{"compound": "orthorhombic Co₃Ni₂Rh", "space_group": "Amm2, orthorhombic", "method": "r2SCAN+rVV10", "net moment [μB per atom]": 1.33}
{"compound": "trigonal Li₅Tm₃Mg₂N₆", "space_group": "P3̄m1, trigonal", "method": "r²SCAN", "remark": "4f moments left out", "net moment [μB per atom]": 0.00}
{"compound": "orthorhombic YRe₂SiC", "space_group": "Cmcm, orthorhombic", "method": "PBE", "net moment [μB per atom]": 0.00}
{"compound": "La2Ru3Rh", "space_group": "R-3m", "method": "PBEsol", "net moment [μB per atom]": 0.00}
{"compound": "SmPd5Al", "space_group": "P4/mmm", "method": "PBE", "remark": "4f moments left out", "net moment [μB per atom]": 0.00}
{"compound": "orthorhombic CuVS₃", "space_group": "Pnma, orthorhombic", "method": "r²SCAN", "net moment [μB per atom]": 0.00}
{"compound": "cubic PdSnTe", "space_group": "P2₁3, cubic", "method": "r2SCAN+rVV10", "net moment [μB per atom]": 0.00}
{"compound": "AuSnF8", "space_group": "Cc", "method": "r²SCAN", "net moment [μB per atom]": 0.00}
{"compound": "tetragonal NaClO₄", "space_group": "I4̄, tetragonal", "method": "PBE", "net moment [μB per atom]": 0.00}
{"compound": "half-Heusler NaZnAs", "method": "r2SCAN+rVV10", "net moment [μB per atom]": 0.00}
{"compound": "tetragonal LiBO₂", "method": "r2SCAN+rVV10", "net moment [μB per atom]": 0.00}
{"compound": "rhombohedral NaGdS₂", "space_group": "R3̄m, rhombohedral", "method": "PBE", "net moment [μB per atom]": 0.00, "experiment": "saturation moment per atom = 1.8 μB (powder, 0.5 K, SQUID magnetometry)"}